DFT results

When the (001) facet of Rh2Pt5 intermetallic [C2/m, monoclinic] (thickness t = 18.2 Å) is calculated with PBEsol, the electronic DOS in a window of about ±0.2 eV centered on the Fermi energy is 1.845 states/eV per atom.

When the (100) facet of CoTi2S4 (cobalt titanium sulfide) [C2/m, monoclinic] (thickness t = 5.5 Å) is calculated with PBEsol, the electronic DOS in a window of about ±0.2 eV centered on the Fermi energy is 0.834 states/eV per atom, the spin polarisation in the vicinity of the Fermi level is 61.10 % and the maximum site-projected spin moment is 0.417 μB.

When PdAgSn2 intermetallic [P-3m1, trigonal] is calculated with HSE06, the electronic DOS in a window of about ±0.2 eV centered on the Fermi energy is 0.300 states/eV per atom and the average v_F is 11.61 10⁵ m/s.

When a nanosheet of CuNb2Se6 (copper niobium selenide) [C2/m, monoclinic] (2-layer-thick film) is calculated with SCAN+rVV10, the electronic DOS in a window of about ±0.2 eV centered on the Fermi energy is 0.377 states/eV per atom.

When the (11-20) facet of Nb2Ru intermetallic [P-3m1, trigonal] (thickness t = 6.7 Å) is calculated with MS-PBEl (remark: doubtful), the electronic DOS in a window of about ±0.2 eV centered on the Fermi energy is 0.863 states/eV per atom.

We ran PBEsol on a thin (100)-oriented layer of BaNi2Si (barium nickel silicide) (around 10 angstroms thick, outermost barium swapped out for lanthanum) and found that its electronic DOS in a window of about ±0.2 eV centered on the Fermi energy is 0.781 states/eV per atom.

When a (010) film of Nb5Ni (about 13 Å thick ({110} on the underlying cubic axes), with Ti for the outermost Nb) is calculated with PBEsol, the electronic DOS in a window of about ±0.2 eV centered on the Fermi energy is 1.464 states/eV per atom.

We ran r²SCAN on the (11-20) facet of LaYCu2Si2 (lanthanum yttrium copper silicide) [P-3m1, trigonal] (thickness t = 8.3 Å) (remark: doubtful: the cells may differ in a second way, such as a distortion that only some of them made, so their differences needn't come from the stated change) and found that its electronic DOS in a window of about ±0.2 eV centered on the Fermi energy is 0.340 states/eV per atom.

When a nanosheet of Cu2VS4 (copper vanadium sulfide) [P-42m, tetragonal] (layer count 1) is calculated with MGGAC, the electronic DOS in a window of about ±0.2 eV centered on the Fermi energy is 0.984 states/eV per atom.

When the (001) surface of NbSn [Cmcm] (17.7 Å film) is calculated with MS-PBEl, the electronic DOS in a window of about ±0.2 eV centered on the Fermi energy is 0.540 states/eV per atom.

When a (100) film of Ni2AuGa (about 9 Å thick (on the ordered crystal's own axes), with Co for the outermost Ni) is calculated with optB88-vdW, the electronic DOS in a window of about ±0.2 eV centered on the Fermi energy is 0.985 states/eV per atom, the spin polarisation in the vicinity of the Fermi level is -50.87 % and the maximum site-projected spin moment is 1.380 μB.

When the (10-10) surface of SrAl [P63/mmc] (11.6 Å film) is calculated with r²SCAN, the electronic DOS in a window of about ±0.2 eV centered on the Fermi energy is 0.752 states/eV per atom.

When the (001) facet of Hf2TaGe6 (hafnium tantalum germanide) [C222, orthorhombic] (thickness t = 6.9 Å) is calculated with r²SCAN (remark: doubtful), the electronic DOS in a window of about ±0.2 eV centered on the Fermi energy is 0.589 states/eV per atom.

We ran MGGAC on the (100) facet of YFe2BSi [I4mm, tetragonal] (thickness t = 7.4 Å) and found that its electronic DOS in a window of about ±0.2 eV centered on the Fermi energy is 0.383 states/eV per atom, its spin polarisation in the vicinity of the Fermi level is 33.92 % and its maximum site-projected spin moment is 2.715 μB.

Experiment gives Co (cubic close-packed (fcc), nanocrystalline, Fm-3m) an ordered moment of 1.8 μB (film, 21.6 nm, for Co, 300 K, SQUID magnetometry). When fcc cobalt is calculated with r²SCAN, the electronic DOS in a window of about ±0.2 eV centered on the Fermi energy is 0.643 states/eV per atom, the average v_F is 5.466 10⁵ m/s, the spin polarisation in the vicinity of the Fermi level is -60.52 %, the maximum site-projected spin moment is 1.958 μB and the m_L (most magnetic element) is 0.070 μB.

We ran HSE06 on MnFe2PtNi2 intermetallic [P4mm, tetragonal] (remark: not the ground state; doubtful: the cells may be in different spin or electronic states, so their differences needn't come from the stated change) and found that its electronic DOS in a window of about ±0.2 eV centered on the Fermi energy is 0.330 states/eV per atom, its spin polarisation in the vicinity of the Fermi level is -30.46 % and its maximum site-projected spin moment is 4.028 μB.

When the (110) facet of Ta4CoAl intermetallic [P4/mcc, tetragonal] (thickness t = 8.8 Å) is calculated with HSE06, the electronic DOS in a window of about ±0.2 eV centered on the Fermi energy is 0.726 states/eV per atom.

When the (110) facet of HfZrRuRh intermetallic [F-43m, cubic] (thickness t = 9.1 Å) is calculated with r²SCAN+rVV10+SOC, the electronic DOS in a window of about ±0.2 eV centered on the Fermi energy is 0.511 states/eV per atom.

We ran BEEF-vdW on W4Mo2C3 (tungsten molybdenum carbide) [Cm, monoclinic] and found that its electronic DOS in a window of about ±0.2 eV centered on the Fermi energy is 0.607 states/eV per atom.

When Co2PtNi2Al5 intermetallic [P4/mmm, tetragonal] is calculated with r²SCAN+rVV10, the electronic DOS in a window of about ±0.2 eV centered on the Fermi energy is 0.395 states/eV per atom.

When Zr4Zn3Al intermetallic [P4/mmm, tetragonal] is calculated with HSE06, the electronic DOS in a window of about ±0.2 eV centered on the Fermi energy is 0.490 states/eV per atom.

When the (11-20) facet of Sc2ZrO (scandium zirconium oxide) [P6_3/mmc, hexagonal] (thickness t = 7.9 Å) is calculated with HSE06, the electronic DOS in a window of about ±0.2 eV centered on the Fermi energy is 0.693 states/eV per atom.

When the (10-10) surface of HfV2B6 [P6/mmm] (9.1 Å film) is calculated with r²SCAN, the electronic DOS in a window of about ±0.2 eV centered on the Fermi energy is 0.259 states/eV per atom.

We ran r²SCAN+D3(BJ) on the (001) facet of Ag3Al intermetallic [C2/c, monoclinic] (thickness t = 9.4 Å) (remark: doubtful) and found that its electronic DOS in a window of about ±0.2 eV centered on the Fermi energy is 0.294 states/eV per atom.